{"formula": "brookite titanium dioxide", "case": "+1.6% uniaxial strain along [001], other dimensions held", "xc": "DFT-HSE06", "computed band gap [eV]": 3.9, "lab value": "unstrained TiO2 (brookite, Pbca): band gap 3.2 eV (approximate)"}
{"formula": "BaSrRu4P4", "sg": "Cmmm", "xc": "MS-B86bl", "DOS near E_F (about ±0.4 eV) [states/eV per atom]": 0.350}
{"formula": "Li₂ClI", "sg": "I4̄2d", "case": "+1.5% biaxial strain in the (001) plane", "xc": "GW (G0W0 from r²SCAN)", "computed minimum direct band gap [eV]": 6.947}
{"formula": "HgZn₄S₅", "sg": "I4̄m2", "xc": "rev-vdW-DF2", "electron band mass [mₑ]": 0.13}
{"formula": "NbCuCo₄", "sg": "F4̄3m", "xc": "DFT-r2SCAN", "volumetric mass density [g/cm^3]": 8.931, "mean distance to the closest neighbouring atom [Å]": 2.479, "lattice parameter a [Å]": 6.632, "average Cu-site bond length (16 nearest neighbors) [Å]": 2.780}
{"formula": "Hf2TiPt9", "sg": "P-3m1", "case": "-2.25% biaxial strain in the (0001) plane, other dimensions held", "xc": "DFT-HSE06", "DOS near E_F (about ±0.4 eV) [states/eV per atom]": 0.262, "strain energy [meV per atom]": 32.55, "⟨σ_∥⟩ (tension positive) [GPa]": -15.82}
{"formula": "Cd₅SSe₃Te", "sg": "R3m", "case": "+2.4% uniaxial strain along [11-20]", "xc": "PET-MAD-S 1.6 (machine-learned potential)", "strain energy [meV per atom]": 2.182, "σ (uniaxial, tension positive) [GPa]": 0.991}
{"formula": "Lu2AlSn3O6", "sg": "C2/m", "case": "on the lattice of Lu2ScSn3O6", "xc": "HISS", "computed band gap [eV]": 0.0}
{"formula": "CaZn₅P₄", "sg": "P3̄m1", "xc": "DFT (LDA)", "mean atomic volume [A^3/atom]": 17}
{"formula": "Sc₂InYN₄", "sg": "R3̄m", "xc": "DFT-PBEsol", "mean atomic volume [A^3/atom]": 12}
{"formula": "RbInO₂", "sg": "R3m", "xc": "optB86b-vdW", "mean atomic volume [A^3/atom]": 16}
{"formula": "Cd₄SnTe₅", "sg": "R3̄m", "xc": "MACE-MPA-0 (machine-learned potential)", "remark": "without LO-TO splitting", "maximum zone-center phonon frequency (no LO-TO splitting) [cm^-1]": 121}
{"formula": "Ba₂V₂Se₂OF₂", "sg": "I4/mmm", "case": "+1.5% uniaxial strain along [100]", "xc": "AM05", "remark": "not the ground state; doubtful", "strain energy [meV per atom]": 1.560, "σ (uniaxial, tension positive) [GPa]": 1.623}
{"formula": "Fe₇Al₂", "sg": "P3̄m1", "case": "+3.6% biaxial strain in the (0001) plane, other dimensions held", "xc": "optB88-vdW", "net spin moment [μB per atom]": 1.7}
{"formula": "CaLaAl₂Si₂", "sg": "P3̄m1", "xc": "DFT-HSE06", "formation energy per atom [eV atom⁻¹]": -0.5}
{"formula": "Sr₃Ti₂GeO₉", "sg": "P3̄m1", "xc": "DFT-PBEsol", "bulk modulus B_0 [GPa]": 186}
{"formula": "hafnium triselenide", "sg": "P2₁/m", "xc": "HSE06+D3(BJ)", "computed band gap [eV]": 0.6, "lab value": "band gap 1.02 eV"}
{"formula": "Zr₃Pd₄As₄", "sg": "I4̄2m", "xc": "HISS", "mean atomic volume [A^3/atom]": 20}
{"formula": "Hf2Si", "sg": "I4/mcm", "case": "+2% uniaxial strain along [110]", "xc": "r²SCAN+SOC", "mean atomic volume [A^3/atom]": 19}
{"formula": "Pt₈Ni₂ZnHg", "sg": "I4/mmm", "xc": "DFT-r2SCAN", "net spin moment [μB per atom]": 0.3}
{"formula": "AgTlSe", "sg": "Pnma", "xc": "DFT-PBEsol", "computed band gap [eV]": 0.4}
{"formula": "CdZn₄Te₅", "sg": "R3m", "xc": "DFT-HSE06", "volumetric mass density [g/cm^3]": 5.559, "mean distance to the closest neighbouring atom [Å]": 2.675, "lattice parameter a [Å]": 4.399, "c lattice constant [Å]": 54.12, "average Te-site bond length (4 nearest neighbors) [Å]": 2.699}
{"formula": "Ga9NAs8", "sg": "P31m", "case": "+2.4% biaxial strain in the (10-10) plane", "xc": "HSE03", "computed band gap [eV]": 0.0}
{"formula": "CdHOF", "sg": "Pmn2₁", "xc": "rMS-RPBEl", "mean atomic volume [A^3/atom]": 12}